MoRh3Al2 (P4/mmm) by LDA (remark: doubtful: it includes the strain energy of another functional's geometry) -> formation energy -0.8 eV atom⁻¹
anatase TiO2 (I41/amd), -1.5% uniaxial strain along [100] by LAK -> strong-absorption onset (α = 10 μm⁻¹) 3.349 eV, reflectance at 589 nm 19.58 %, RI at 589 nm 2.588, extinction coefficient at 589 nm 0.000, RI at 193 nm 1.959, extinction coefficient at 193 nm 1.047; vs experiment: unstrained TiO2 (anatase, I41/amd): refractive index = 2.6 (at 589 nm, single listed index)
NiSi (C2/c) by SevenNet-l3i5 (machine-learned potential) -> atomic volume 11 Å^3/atom; vs experiment: NiSi (Pnma): volume = 12.15 Å³/atom (diffraction)
MgTa2O6 (P42/mnm), -4.5% biaxial strain in the (001) plane, other dimensions held by HSE06 -> calculated E_g (direct) 4.917 eV, harmonic mean of the directional hole effective masses 1.613 m₀, strain energy 69.93 meV atom⁻¹, average in-plane stress (tensile positive) -24.28 GPa; vs experiment: MgTa2O6 (P42/mnm): optical gap = 4.28 eV (at an unstated temperature, from the absorption edge in transmission, on a single crystal)
La3CuSnSe7 (P63), +1% isotropic strain within the (0001) plane by r2SCAN -> lattice parameter along the a axis 10.88 Å, lattice parameter c 6.295 Å, volumetric mass density 5.933 g/cc, nearest-neighbor distance averaged over all atoms 2.592 Å, shortest Cu nearest-neighbour distance 2.382 Å, longest Cu–neighbour distance in the first coordination sphere 2.382 Å; vs experiment: unstrained La3CuSnSe7 (hexagonal, P63): a = 10.721, c = 6.277 Å, density = 6.1208 g/cm³ (calculated from X-ray cell)
TaCo (P21/m) by RPA@r2SCAN -> formation energy -0.2 eV atom⁻¹
Cd2AsN3 (Cmc21) by vdW-DF-C09 -> calculated E_g (direct) 0.851 eV
ScCuOSe (R-3m), fixed ScCuOS cell by HSE06 -> calculated E_g (direct) 2.167 eV
Co2ZrSi2 (I4/mmm), uniaxial [100] strain of -2% by r2SCAN -> electronic DOS in a window of about ±0.2 eV centered on the Fermi energy 0.424 states/eV per atom, strain energy 4.640 meV atom⁻¹, uniaxial stress (+ tensile, − compressive) -5.613 GPa
C24H16N2 (P21/c) by r2SCAN+rVV10 -> electron effective mass 3.69 m₀
Mg2Sn2SbPAs2 (P1) by r2SCAN -> calculated E_g (direct) 0.871 eV
graţianite (MnBi2S4), ferromagnetic (001) sheets with alternating magnetization by TASK -> net magnetization 0.0 μ_B/atom
Co4Cu5 (I4/mmm) by MACE-MPA-0 (machine-learned potential) -> elastic modulus C44 101.2 GPa, Voigt-Reuss-Hill Poisson ratio ν_VRH 0.310, polycrystalline longitudinal sound velocity 5.222 km s⁻¹, v_t (polycrystal) 2.743 km s⁻¹, Debye temperature from elastic constants 404.6 K
NpGa3 (P4/mmm) by HSEsol (remark: not the ground state) -> electronic DOS in a window of about ±0.4 eV centered on the Fermi energy 0.628 states/eV per atom, largest on-site spin moment 3.339 μB; vs experiment: NpGa3 (Pm-3m): ordered moment = 1.5 μB (for Np, Mössbauer spectroscopy)
CuAgSb2O4 (Pmn21) by r2SCAN (remark: doubtful: the gap is so narrow that the bands may be inverted) -> electron effective mass 0.75 m₀
SrTaSbO6 (P312) by PBEsol -> formation energy -2.5 eV atom⁻¹
LaIrAs (I41md), uniaxial [100] strain of -4.5% by optB88-vdW (remark: doubtful: the average over energy may be far from the value at the Fermi level itself, and can even change the other way) -> electronic DOS in a window of about ±0.2 eV centered on the Fermi energy 0.555 states/eV per atom
LiTaRuSi (F-43m) by HSE06 -> calculated VBM–CBM gap 1.1 eV
Hf4Ag3AuCu16 (P-43m), P = 4.5 GPa by r2SCAN -> atomic volume 13 Å^3/atom
Sc3Fe2RuSi3 (Amm2), -2.4% isotropic strain within the (001) plane by PBEsol+DMFT -> largest local d moment surviving at long times in the paramagnet 0.338 μB, largest instantaneous d-shell magnetic moment 1.721 μB, m*/m_band 1.450
Co4Pt3Ni (Immm) by EAM (force field) -> K_0 209 GPa
ZrIr2SiGe (I4mm), on the lattice of ZrNi2SiGe by r2SCAN -> electronic DOS in a window of about ±0.4 eV centered on the Fermi energy 0.297 states/eV per atom
BaCaCo2O8 (C2) by PBEsol -> net magnetization 0.2 μ_B/atom
MnRuBr6 (C2/m), -2.4% isotropic strain within the (010) plane by HSEsol -> largest on-site spin moment 4.494 μB
RaPdCl6 (R-3m) by PET-MAD-S 1.6 (machine-learned potential) -> shear modulus (VRH average) 9.91 GPa, modulus of elasticity (Hill average) 25.89 GPa, elastic modulus C11 25.58 GPa, elastic modulus C12 13.86 GPa, elastic modulus C13 18.96 GPa, elastic modulus C33 69.35 GPa
Mg2LiAlTe4 (I-42m) by PBEsol -> atomic volume 32 Å^3/atom
Ti3Ge (Pm-3n) by MACE-MPA-0 (machine-learned potential) -> formation energy -0.5 eV atom⁻¹
In2SnS (I-42d) by r2SCAN -> atomic volume 31 Å^3/atom
V2Ti2O7 (Fd-3m) by CHGNet 0.3.0 (machine-learned potential) -> atomic volume 10 Å^3/atom
Ta4IrZn3 (Pmmm) by LDA (remark: doubtful: it includes the strain energy of another functional's geometry) -> formation energy -0.2 eV atom⁻¹
AsTe (Fm-3m), uniaxial [001] strain of -0.5% by MACE-MPA-0 (machine-learned potential) -> atomic volume 26 Å^3/atom
BiFeO3 (R3m) by MS-B86bl (remark: doubtful: it includes the strain energy of another functional's geometry) -> formation energy -1.0 eV atom⁻¹